Calculated properties

formula  space group  functional  E_form [eV/atom]  lab value
AuCu3-type YSn3  No. 221  revPBE  -0.38  formation enthalpy -209.2 kJ/mol (calorimetry)
ScAuC  No. 186  revPBE  0.08  -